stannite-type Cu2CdSnSe4, under biaxial strain of -1.6% in the (001) plane / DFT (PBEsol) (remark: without LO-TO splitting) / top optical phonon: 228 cm-1
ThAl2 (P6/mmm) / LDA+SOC (remark: without LO-TO splitting) / top optical phonon: 401 cm-1
trigonal Au2Cu2In (P3m1) / PET-OMat-S (machine-learned potential) (remark: without LO-TO splitting) / top optical phonon: 221 cm-1
orthorhombic AuMn2TiO4 (Pmmm) / MACE-MPA-0 (machine-learned potential) (remark: without LO-TO splitting) / top optical phonon: 603 cm-1
cubic TaNiSi (F-43m) / DFT (PBEsol) (remark: without LO-TO splitting) / top optical phonon: 309 cm-1
r-BN (R3m) / GFN1-xTB (tight binding) (remark: without LO-TO splitting) / top optical phonon: 1255 cm-1; vs measured: highest zone-centre phonon 1366 cm⁻¹ (rhombohedral, ABC stacking, powder, Raman spectroscopy)
monoclinic Mg2SnSiN4 (Pc) / MACE-MPA-0 (machine-learned potential) (remark: without LO-TO splitting) / top optical phonon: 740 cm-1
WMoTe4, sheet / DFT (PBE) (remark: without LO-TO splitting) / top optical phonon: 273 cm-1
In3GaSe3S, sheet, biaxially strained in plane by +0.75% / PET-OMAD-S (machine-learned potential) (remark: without LO-TO splitting) / top optical phonon: 290 cm-1
monoclinic In2GeHfO7 (Cm) / MACE-MPA-0 (machine-learned potential) (remark: without LO-TO splitting) / top optical phonon: 867 cm-1
hexagonal HfVN2 (P-6m2), +2.4% biaxial strain in (0001), no Poisson relaxation / DFT (PBEsol) (remark: without LO-TO splitting) / top optical phonon: 633 cm-1
CdCl2, sheet, -0.8% biaxial strain in its plane / DFT (PBEsol) (remark: without LO-TO splitting) / top optical phonon: 240 cm-1
trigonal Ga2BAs3 (P3m1), +2% biaxial strain in (0001), no Poisson relaxation / MACE-MPA-0 (machine-learned potential) (remark: without LO-TO splitting) / top optical phonon: 419 cm-1
CaBrCl (P2/m) / DFT (PBEsol) (remark: without LO-TO splitting) / top optical phonon: 230 cm-1
BAlAsBi (R3m) / PET-OMat-S (machine-learned potential) (remark: without LO-TO splitting) / top optical phonon: 579 cm-1
B3 MgO, in the ZnO lattice / DFT (PBE) (remark: without LO-TO splitting) / top optical phonon: 488 cm-1; vs measured: unstrained MgO (rocksalt, Fm-3m): highest zone-centre phonon 401 cm⁻¹ (powder, IR absorption)
CSi3O8 (C2) / MACE-MPA-0+D3(BJ) (machine-learned potential) (remark: without LO-TO splitting) / top optical phonon: 1154 cm-1
triclinic NaLiLa2Hf4O12 (P1) / MACE-MPA-0 (machine-learned potential) (remark: without LO-TO splitting) / top optical phonon: 765 cm-1
trigonal SnSi5 (P3m1), +2.4% biaxial strain in (0001), no Poisson relaxation / r2SCAN meta-GGA (remark: without LO-TO splitting) / top optical phonon: 480 cm-1
wurtzite InAs, under biaxial strain of +0.5% in the (0001) plane / GFN1-xTB (tight binding) (remark: without LO-TO splitting) / top optical phonon: 231 cm-1; vs measured: InAs (P63mc): highest zone-centre phonon 217.2 cm⁻¹ (nanostructure, 78 K, Raman scattering)
cubic Lu2AgTl (Fm-3m), pressurized to 4.5 GPa / r2SCAN meta-GGA (remark: doubtful: the pseudopotential, basis or grid may have caused an error; without LO-TO splitting) / top optical phonon: 110 cm-1
orthorhombic Ga2AlAs3 (Imm2), under biaxial strain of +0.8% in the (001) plane / DFT (PBEsol) (remark: without LO-TO splitting) / top optical phonon: 351 cm-1
trigonal CdZnTe2 (P3m1) / bond-order (force field) (remark: without LO-TO splitting) / top optical phonon: 225 cm-1
orthorhombic ScNbH2 (Pmmm), +3.6% biaxial strain in (100), no Poisson relaxation / PET-MAD-S 1.6 (machine-learned potential) (remark: without LO-TO splitting) / top optical phonon: 1440 cm-1
cubic CuWO3 (Pm-3m) / DFT (PBEsol) (remark: without LO-TO splitting) / top optical phonon: 676 cm-1
delafossite LaCuO2 (R-3m) / revPBE+D3(BJ)+U (remark: without LO-TO splitting) / top optical phonon: 618 cm-1; vs measured: highest zone-centre phonon 652 cm⁻¹ (3-layer polytype, powder, Raman)
tetragonal CoNiAl2 (P4/mmm), pressurized to 16 GPa / MEAM (force field) (remark: doubtful: it relaxed to a cell whose proportions differ from the given one's by over 8%; without LO-TO splitting) / top optical phonon: 497 cm-1
CdZnO2 (P3m1), +1.5% biaxial strain in the (0001) plane, other dimensions held / DFT (PBE) (remark: without LO-TO splitting) / top optical phonon: 486 cm-1
Mg2Cd2Se3Te (P3m1), +2.4% biaxial strain in the (0001) plane / SevenNet-0+D3(BJ) (machine-learned potential) (remark: without LO-TO splitting) / top optical phonon: 286 cm-1
rhombohedral ScB2N3 (R-3c), in the AlB2N3 lattice / rev-vdW-DF2 (remark: without LO-TO splitting) / top optical phonon: 1440 cm-1
ScAlO3 (C2/m) / rigid-ion Morse (force field) (remark: without LO-TO splitting) / top optical phonon: 838 cm-1
cubic AgAu2In (F-43m) / MACE-MPA-0 (machine-learned potential) (remark: without LO-TO splitting) / top optical phonon: 125 cm-1